First-principles data

According to r²SCAN+rVV10, V4Mo2MnFe in Pmm2 has an atomic volume of 13 Å^3/atom.
At the r²SCAN+rVV10 level, Fe3As in Pm-3m (remark: doubtful) shows an atomic volume of 13 Å^3/atom.
At the r2SCAN meta-GGA level, V6Hg2N in P4/mmm shows an atomic volume of 14 Å^3/atom.
According to PET-OMat-S (machine-learned potential), TiP in I41md has an atomic volume of 16 Å^3/atom.
At the DFT (PBEsol) level, Ta2V4FeIr in Pm shows an atomic volume of 14 Å^3/atom.
At the r²SCAN+rVV10 level, Hf2ZrSnSe3S5 in P1 shows an atomic volume of 24 Å^3/atom.
According to r2SCAN meta-GGA, BeAg2SnTe4 in I-4 has an atomic volume of 30 Å^3/atom.
According to DFT (PBEsol), Ta3W2Mo in P4/mmm has an atomic volume of 16 Å^3/atom.
According to SevenNet-l3i5 (machine-learned potential), NbAl2W12 in I4/m has an atomic volume of 16 Å^3/atom.
According to SevenNet-0 (machine-learned potential), In5GaPAs5 in Cm has an atomic volume of 28 Å^3/atom.
According to PET-MAD-S 1.6 (machine-learned potential), ZrRhGe in Pnma has an atomic volume of 17 Å^3/atom.
According to PET-OMAD-S+D3(BJ) (machine-learned potential), Bi4Se7S in Cm has an atomic volume of 25 Å^3/atom.
At the Stillinger-Weber (force field) level, ZnCdS2 in Pm shows an atomic volume of 22 Å^3/atom.
At the DFT (PBEsol) level, Zr3Ga3Al in C2/m shows an atomic volume of 18 Å^3/atom.
According to PET-OMat-S (machine-learned potential), SrPtZn in P63/mmc has an atomic volume of 24 Å^3/atom.
At the PET-OMAD-S (machine-learned potential) level, Ti2TaSiGe5 in C2 shows an atomic volume of 15 Å^3/atom.
According to DFT (PBEsol), Mn5B2Ga in I4/mcm has an atomic volume of 10 Å^3/atom.
At the HSE06 hybrid DFT level, Li3LaAs2 in P-3m1 shows an atomic volume of 19 Å^3/atom.
According to DFT (PBEsol), MgSc5Se6 in C2/m has an atomic volume of 20 Å^3/atom.
At the PET-OMat-S (machine-learned potential) level, Ru3WNi2Cu2Al8 in Fmmm shows an atomic volume of 13 Å^3/atom.
At the SevenNet-l3i5 (machine-learned potential) level, MgSiPAs in Cc shows an atomic volume of 23 Å^3/atom.
At the PET-OMAD-S+D3(BJ) (machine-learned potential) level, CdHg2SeTe2 in Cmc21 shows an atomic volume of 31 Å^3/atom.
According to PET-OMAD-S (machine-learned potential), Y3Cu4Si2 in C2/m has an atomic volume of 18 Å^3/atom.
At the WC level, V12Cr2FeRu in I4/mmm shows an atomic volume of 12 Å^3/atom.
According to HSE06 hybrid DFT, Ba3SiO5 in P-43m has an atomic volume of 18 Å^3/atom. As measured, Ba3SiO5 (I4/mcm) has a volume of 16.62 Å³/atom (diffraction).
According to HSE06 hybrid DFT, Ni3Cu2Al in C2/m (remark: doubtful) has an atomic volume of 11 Å^3/atom.
According to DFT (PBEsol), NdCuSi in P63/mmc has an atomic volume of 20 Å^3/atom. Experimentally, NdCuSi (P63/mmc) has a volume of 20.01 Å³/atom (diffraction).
According to DFT (PBEsol), Be3ZnTe2S2 in Cmm2 has an atomic volume of 19 Å^3/atom.
According to HSE06 hybrid DFT, ZrNb2N in P4/nmm has an atomic volume of 15 Å^3/atom.
At the r2SCAN meta-GGA level, Rh2NiAl3 in P4/mmm shows an atomic volume of 13 Å^3/atom.
According to r2SCAN meta-GGA, Ge2SnTe4 in C2/m has an atomic volume of 30 Å^3/atom.
At the DFT (PBEsol) level, CsRb2Au3Sb2 in C2/m shows an atomic volume of 33 Å^3/atom.